Calculated properties

Crystal	Space group	System	Theory	Remark	Result	expt.
Co7Ge4	Cm	-	DFT (r2SCAN)	-	magnetic moment per atom 0.00 μB/atom	-
K15Ga15O28NH2F3	P1, No. 1	-	derived from HSE06, and from the study of self-trapping (r2SCAN, with the carrier's self-interaction removed), with any spin-orbit correction	-	calculated conduction band minimum relative to the small hole polaron level, with any spin-orbit correction to Eg 1.91 eV	-
Al5Si18C20PN4(10-1) slab	Pm, No. 6	-	DFT (r2SCAN)	may be polar	surface energy per unit area 3.06 J m-2	-
TiMnO4	P21/c, No. 14	-	r2SCAN+U	-	largest local moment 2.55 μ_B; magnetic polarization J 0.00 T; magnetic energy difference ΔE = E_other − EFM (lowest-energy other order) -4 meV per magnetic atom	-
Cr5ScTe9	P-3, No. 147	-	r2SCAN+rVV10	-	mean atomic volume 26.2 Å³/atom	-
SnPd2Y	Fm-3m, No. 225	-	DFT (r2SCAN)	-	mean atomic volume 19.3 Å³/atom	volume = 18.81 Å³/atom (diffraction)
Mg2Ge3O8	C2/m	-	hybrid DFT (HSE06)	-	calculated Eg 5.37 eV	-
In3TlSe4	I422, No. 97	-	r2SCAN+rVV10	-	magnetic moment per atom 0.00 μB/atom	-
SnCd14Se16	Cm, No. 8	Cu_{i} defect	r2SCAN+rVV10	may include the filling of a band	Cu–host binding energy for a single guest atom 0.04 eV	-
LuTa3O9	Pmc21	-	DFT (r2SCAN)	-	stabilisation energy of the self-trapped hole relative to the delocalised hole 0.68 eV; single-particle level of the hole polaron measured from the VBM 1.93 eV	-
RuP2O6	C2/c	-	DFT (r2SCAN)	-	G 47 GPa; elastic modulus 119 GPa	-
ScAuO2	P63/mmc, No. 194	-	an optimally tuned hybrid (PBE-based, with a spin-orbit correction)	-	calculated lowest direct band gap minus fundamental band gap from the optimally tuned hybrid 0.00 eV	-
Hf2Ti19Al39	Pmmm	(100) surface	DFT (r2SCAN)	-	surface energy per unit area 1.92 J m-2	-
CaSrLi3PN4	P21, No. 4	-	DFT (r2SCAN)	-	magnetic moment per atom 0.00 μB/atom	-
AlFeLa2O6	R32, No. 155	-	DFT (r2SCAN)	-	magnetic moment per atom 0.00 μB/atom	-
Nd2Sr2O5	Cmcm, No. 63	-	DFT (r2SCAN)	-	mean atomic volume 16.9 Å³/atom	-
tritin tetroxide	P21/c, No. 14	-	DFT (r2SCAN)	-	formation energy from the elements -1.59 eV atom⁻¹	-
GaCuSi2P4	Pc, No. 7	-	DFT (r2SCAN)	-	formation energy from the elements -0.34 eV atom⁻¹	-
BeCN2	I-4m2, No. 119	Li_{Be} defect	the study of a defect (r2SCAN, against HSE06's band edges, with one trapped carrier's self-interaction removed)	-	defect formation energy at mid-gap under the most favorable growth conditions 0.14 eV	-
Hf4As8O27	P1, No. 1	-	hybrid DFT (HSE06)	-	calculated minimum direct band gap 4.96 eV; calculated band gap with SOC 4.90 eV	-
TaNbBC	Cmcm	(010) surface	DFT (r2SCAN)	on (010), O next to Ta, H to B and Ta	energy barrier for dissociating gaseous H2O on the surface (r²SCAN) 0.27 eV; DFT-r2SCAN reaction barrier for H2O dissociation from the adsorbed molecular precursor 0.90 eV; TS energy for H2O bond scission calculated with the r2SCAN meta-GGA 0.27 eV; EFS(H2O dissociation, adjacent fragments, r²SCAN) -0.48 eV	-
AlNi6V3(201) slab	P21/m, No. 11	-	DFT (r2SCAN)	-	WF 4.32 eV	-
ordered Sr0.5Ca0.5Se0.5S0.5	R3m, No. 160	-	r2SCAN+rVV10	-	formation energy from the elements -2.41 eV atom⁻¹	-
Sn5Ni6	C2/c, No. 15	-	DFT (r2SCAN)	-	compression modulus 134 GPa	-
BeV2Ta3Si3	P63/mcm, No. 193	-	DFT (LDA)	-	mean atomic volume 13.2 Å³/atom	-
Hg8GdP15	P1, No. 1	-	r2SCAN+rVV10	the magnetic order is undecided	largest local moment 7.02 μ_B; magnetic polarization J 0.15 T; magnetic energy difference ΔE = E_other − EFM (lowest-energy other order) 0.0 meV per magnetic atom	-
Ni5ZnIn2N2	I4/mmm	(103) surface, no spin	DFT (r2SCAN)	perhaps lowered by a distortion	surface energy per unit area 0.70 J m-2	-
CuCaF4	I4/mcm, No. 140	-	hybrid DFT (HSE06)	-	calculated Eg 5.62 eV	-
Ca2Y2HfSi3O13	P-1	-	r2SCAN+rVV10	-	magnetic moment per atom 0.00 μB/atom	-
Mg2Ca4Sb2S3(01-14) slab	P-3m1, No. 164	-	r2SCAN+rVV10	may be polar	surface energy per unit area 0.68 J m-2	-
Ni12Mg2P7	P-6, No. 174	-	DFT (r2SCAN)	-	mean atomic volume 11.8 Å³/atom	-
Zr3Ca2O8	P-1, No. 2	-	hybrid DFT (HSE06)	-	calculated Eg 5.18 eV	-